formula & symmetry & system & experiment & functional & remark & result \\
\hline
Sr4CaTe5 & I4/mmm & - & - & r2SCAN meta-GGA & - & computed VBM–CBM gap 2.12 eV \\
tetragonal WCu & P4/mmm & - & - & HSE06 hybrid DFT & - & computed VBM–CBM gap 0.00 eV \\
tetragonal dimanganese arsenide (Mn$_2$As) & P4/nmm & using the Mn$_2$Sb cell parameters & - & DFT (PBEsol) & without LO-TO splitting & highest Γ-point phonon frequency 255 1/cm \\
Cs2AlCl5 & I4mm & - & - & DFT (PBEsol) & - & static dielectric constant ε$_0$ 5.6 \\
ScIr2NiB & P4/mmm & - & - & HSE06 hybrid DFT & - & computed VBM–CBM gap 0.00 eV \\
tetragonal Zr$_2$Sn & P4/nmm & - & - & HSE12s & - & cell volume per atom 22.9 Å^3/atom \\
trigonal In$_2$Ga$_4$PSb$_5$ & P3m1 & - & - & HISS & - & computed smallest direct gap 0.504 eV; hole effective mass (harmonic mean over directions) 0.162 m_e \\
rhombohedral Zn$_6$HgSe$_3$Te$_4$ & R3m & - & - & r2SCAN meta-GGA & - & lowest q = 0 optical phonon frequency ν$_{opt}$ (minus sign if imaginary) 16.64 1/cm \\
hexagonal Sc$_2$PBi & P6$_3$/mmc & - & - & MACE-MPA-0 (machine-learned potential) & without LO-TO splitting & highest Γ-point phonon frequency 320 1/cm \\
2H-ScCuO$_2$ & P6$_3$/mmc & -3% strain along the [1$\bar{1}$00] axis, no transverse cell relaxation & - & DFT-LDA & - & total energy per atom referenced to zero strain 8.303 meV/atom; uniaxial stress (+ tensile, − compressive) -7.376 GPa \\
tetragonal Mg$_4$ZnO$_5$ & I4/m & - & - & DFT-LDA & - & average high-frequency dielectric constant 3.504; long-wavelength refractive index n$_∞$ averaged over polarisation directions 1.872; birefringence n$_∥$ − n$_⊥$ relative to the optic axis 0.021 \\
cubic W$_3$Cu & Pm$\bar{3}$n & using the W$_3$Al cell parameters & - & r2SCAN meta-GGA & - & mean nearest-neighbour distance 2.562 Å; mean bond length between the Cu site and its 12 nearest neighbours 2.782 Å \\
tetragonal ScGaAl$_2$N$_4$ & P$\bar{4}$2m & -4.5% strain applied along the [001] axis & - & HSE06 hybrid DFT & - & computed smallest direct gap 4.665 eV \\
monoclinic HfZr$_3$B$_4$ & Cm & - & - & DFT (PBEsol) & - & cell volume per atom 13.1 Å^3/atom \\
orthorhombic RuNiGaMg & Pmmm & - & - & PET-OMat-S (machine-learned potential) & - & incompressibility 143 GPa \\
RbK₂ReO₄ & I4̄ & at p = 10 GPa & - & DFT (PBEsol) & - & lowest q = 0 optical phonon frequency ν$_{opt}$ (minus sign if imaginary) 102.2 1/cm; average high-frequency dielectric constant 3.578; long-wavelength refractive index n$_∞$ averaged over polarisation directions 1.891; birefringence n$_∥$ − n$_⊥$ relative to the optic axis -0.137 \\
tetragonal Cd$_3$Cu & P4/mmm & - & - & MS0 & - & computed VBM–CBM gap 0.00 eV \\
hexagonal diamond Si & P63/mmc & +1.5% biaxial strain in the (0001) plane & unstrained Si (Fd-3m): volume 20.02 Å³/atom (298 K, diffraction) & r2SCAN meta-GGA & - & cell volume per atom 20.6 Å^3/atom \\
monoclinic PbSnTeSe & P2$_1$/m & - & - & HISS+SOC & - & computed VBM–CBM gap 0.63 eV \\
K2CuIrH6 & P-3m1 & +1% biaxial strain in the (0001) plane & - & evGW0@PBEsol & - & computed VBM–CBM gap 3.74 eV \\
trigonal silver aluminum disulfide (AgAlS$_2$) & P3m1 & - & volume 18.14 Å³/atom (diffraction) & DFT (PBEsol) & - & cell volume per atom 17.9 Å^3/atom \\
tetragonal YCu$_4$Zn$_2$ & I4/mmm & - & - & PET-OMat-S (machine-learned potential) & - & incompressibility 102 GPa \\
chalcopyrite-ordered InGaAs$_2$ & - & - & - & SCAN+rVV10 & - & cell volume per atom 25.1 Å^3/atom \\
tetragonal Ca$_4$BiTe$_2$Br & I4/mmm & - & - & HSE06 hybrid DFT & - & density 4.508 g cm⁻³; mean nearest-neighbour distance 3.146 Å; lattice parameter along the a axis 6.343 Å; length of lattice vector c 12.90 Å; mean Ca–neighbor distance (6 nearest neighbors) 3.190 Å \\
hexagonal CuAg$_3$ & P$\bar{6}$m2 & - & - & MS-PBEl & - & cell volume per atom 15.9 Å^3/atom \\
tetragonal Nb$_2$MoRu$_4$Cu & P4/mmm & - & - & DFT (PBEsol) & - & lowest q = 0 optical phonon frequency ν$_{opt}$ (minus sign if imaginary) 73.05 1/cm \\
rhombohedral zirconium(IV) telluride (ZrTe$_2$) & R$\bar{3}$m & +2.4% strain along the [11$\bar{2}$0] axis, no transverse cell relaxation & - & rVV10 & without LO-TO splitting & highest Γ-point phonon frequency 195 1/cm \\
Li4NiZn3 & P4/mmm & on the lattice of Mg4NiZn3 & - & HSE06 hybrid DFT & - & computed VBM–CBM gap 0.00 eV \\
monoclinic BeMg$_3$Te$_4$ & Cm & -1.5% strain along the [010] axis, no transverse cell relaxation & - & SCAN+rVV10 & - & total energy per atom referenced to zero strain 1.450 meV/atom; uniaxial stress (+ tensile, − compressive) -1.017 GPa \\
cubic Ba$_2$LaAuO$_6$ & Fm$\bar{3}$m & - & - & DFT (PBEsol) & - & VRH Poisson's ratio 0.322; longitudinal acoustic velocity (polycrystalline average) 5.201 km/s; S-wave velocity of the polycrystalline material 2.666 km/s; Debye temperature derived from elastic moduli 356.1 K \\
YZr2Al & P4/mmm & - & - & DFT (PBEsol) & - & near-Fermi-level density of states (DOS, window half-width ≈ 0.2 eV) 0.789 states/eV per atom; Hill-averaged shear modulus G$_H$ 48.71 GPa; Young's modulus E in the Hill approximation 122.5 GPa; elastic tensor component C$_{11}$ 133.1 GPa; elastic tensor component C$_{12}$ 72.40 GPa; elastic tensor component C$_{13}$ 56.85 GPa \\
cubic InNiBi & F$\bar{4}$3m & - & - & SCAN & - & cell volume per atom 21.4 Å^3/atom \\